Computed values

We ran SCAN on YAg [Pm-3m] and found that its unit cell dimension a is 3.607 Å. When it is measured, a = 3.62 Å (CsCl type, 298 K). When orthorhombic antimony selenide [Pnma] (at the r2SCAN+rVV10 geometry) is calculated with QSGW with the vertex, the calculated band gap Eg is 1.52 eV. As measured, Sb2Se3 (Pnma) has a band gap of 1.2 eV (300 K). We ran r2SCAN on anglesite (lead sulfate) and found that its average volume per atom is 13.3 Å3/atom. We ran LAK on ErSi [Cmcm] and found that its E_f is -0.78 eV atom⁻¹. When beta-iron disilicide is calculated with HSEsol, the calculated smallest direct band-gap energy Eg,dir is 1.75 eV. Measurements on it find a smallest direct gap of 0.89 eV (β, 85 K, optical measurements). We ran LDA on Nd4InSbS9 [P4_32_12] and found that its average volume per atom is 22.6 Å3/atom. As measured, it has a volume of 23.53 Å³/atom (293 K, diffraction). We ran PBE+D3 on BiMnO3 [C2/c] and found that its magnetic moment is 0.80 μB/atom. Experiment gives BiMnO3 (C2/c) a saturation moment per atom of 0.72 μB (monoclinic distorted perovskite, ceramic, 5 K, magnetometry). When γ'-MoC [P63/mmc] is calculated with revTPSS, the unit cell dimension a is 2.986 Å and the c-axis lattice parameter is 10.714 Å. When it is measured, a = 2.932, c = 10.97 Å (γ', TiAs type, 298 K). We ran LDA on B1 strontium sulfide and found that its frequency of the q = 0 transverse optical mode is 193 1/cm. As measured, it has a zone-centre TO phonon of 194 cm⁻¹ (NaCl type). When A15 Nb3Sn [Pm-3n] is calculated with PBEsol, the elastic stiffness constant C33 is 232 GPa, the elastic stiffness constant C44 is 33.8 GPa and the elastic stiffness constant C66 is 33.8 GPa. When it is measured, the C44 is 39.6 GPa (single crystal, 300 K, 24.5 at.% Sn, ultrasonic). We ran RPBE on K2Au2SnS4 [P-1] and found that its E_f is -0.73 eV atom⁻¹. We ran r2SCAN0 on Ba3Dy2P4S16 [Pbcn] (remark: 4f levels left out) and found that its calculated smallest direct band-gap energy Eg,dir is 4.40 eV. When the potassium antimonide KSb [P2_1/c] is calculated with BLYP, the unit cell dimension a is 7.475 Å, the length of lattice vector b is 7.223 Å, the c-axis lattice parameter is 13.848 Å and the ∠(a, c) is 115.05 deg. In experiments on it, a = 7.156, b = 6.917, c = 13.355 Å (diffraction, on the paper's own axes). We ran revPBE on MgZn2-type ScFe2 and found that its average volume per atom is 14.4 Å3/atom. In the lab, ScFe2 (Fd-3m) shows a volume of 14.53 Å³/atom (diffraction). We ran AFQMC on rock-salt lithium chloride [Fm-3m] (using the r²SCAN-relaxed structure) and found that its cohesion energy is 3.63 eV atom⁻¹. Experimentally, it has a cohesive energy of 162.6 kcal/mol, or 3.526 eV per atom (298 K). When tetragonal terbium phosphate is calculated with SCAN, the shear modulus of a randomly oriented polycrystal is 56.4 GPa, the isotropic Young's modulus is 151 GPa, the isotropic transverse contraction ratio is 0.335, the elastic stiffness constant C11 is 277 GPa, the elastic stiffness constant C12 is 29.7 GPa and the elastic stiffness constant C13 is 105 GPa.